crystal	space group	system	experiment	theory	remark	result
In8Te2Se5S	-	sheet, in-plane uniaxial ε = +1.5%, ⊥ shortest lattice translation	-	PBEsol	-	cell length a 4.042 Å; lattice constant b 14.21 Å; mean NN distance 2.651 Å; z_max − z_min of the atomic positions 5.650 Å; minimum first-shell distance around S 2.535 Å; longest S–neighbour distance in the first coordination sphere 2.553 Å
CuAu-I-type MnNi	-	at p = 3 GPa	MnNi (P4/mmm) at ambient pressure: volume 11.89 Å³/atom (diffraction)	r²SCAN	doubtful: the run may have ended in a false, metastable or unconverged electronic or spin state	atomic volume 11.8 Å3/atom
SnSi4C5	P3m1, no. 156	-3% axial strain in the [1-100] direction	-	GFN1-xTB (tight binding)	-	directionally averaged hole effective mass (harmonic mean) 1.106 mₑ; strain energy 11.66 meV/atom; uniaxial tensile stress (negative in compression) -10.69 GPa
Zn2NiO3	P-3m1	-	-	PBE	-	Debye temperature from elastic wave velocities 478.5 K; directionally averaged hole effective mass (harmonic mean) 1.447 mₑ
Na2CaSiO4	I-42m	-	-	SevenNet-0 (machine-learned potential)	without LO-TO splitting	ω_max(Γ) 852 cm^-1
NaLiNb2O6	R3	+3% biaxial strain in the (11-20) plane	-	PBEsol	-	strain energy 7.399 meV/atom; mean in-plane stress σ∥ (positive = tensile) 3.165 GPa
BiSbSeTe2	P21/m	-	-	LDA	-	formation energy from the elements -0.22 eV per atom
Cu4ClI3	Cm, no. 8	at p = 0.5 GPa	-	PBEsol	-	directionally averaged hole effective mass (harmonic mean) 0.469 mₑ
Sb4SeS	Pc, no. 7	-	-	PBEsol	-	mass per unit volume 6.442 g/cm³; mean NN distance 2.695 Å; cell length a 6.963 Å; lattice constant b 11.46 Å; lattice parameter c 4.029 Å; ∠(a, c) of the conventional cell 106.4 degrees
Mo2SSe2Te	P3m1, no. 156	(0001) plane strained biaxially by +0.5%	-	WC	-	average electron effective mass 0.68 mₑ
InAlPAs	R3m	-	-	optB88-vdW	without LO-TO splitting	ω_max(Γ) 363 cm^-1
Fe13Co3	P4/mmm, no. 123	(001) plane strained biaxially by -3%	-	PBE	-	εzz (z normal to the (001) plane) 3.898 %
CuInTe2	I-42d	-	volume 29.33 Å³/atom (diffraction)	PET-OMAD-S (machine-learned potential)	-	atomic volume 29.7 Å3/atom
demicheleite-(Cl) (bismuth thiochloride)	-	-	volume 25.79 Å³/atom (diffraction)	PBE+D3(BJ)	-	atomic volume 25.3 Å3/atom
PbCd2I6	R3m, no. 160	-	-	PBE+D3(BJ)	-	average electron effective mass 0.45 mₑ
HfZr3TiN5	Cm, no. 8	+1.2% axial strain in the [001] direction	-	PBEsol	-	computed VBM–CBM gap 0.00 eV